Simulation summary

ordered Si₀.₅Ge₀.₅ (#156) was studied in PBEsol (remark: without LO-TO splitting), where its highest phonon wavenumber at q = 0 (without LO–TO splitting) equals 478 cm^-1. In experiments on Si0.5Ge0.5 (diamond-type random alloy, Fd-3m), the highest zone-centre phonon is 490 cm⁻¹ (film, 300 K, Raman scattering).
TlInRuH₆ (#149) was studied in PBEsol (remark: without LO-TO splitting), where its highest phonon wavenumber at q = 0 (without LO–TO splitting) equals 1859 cm^-1.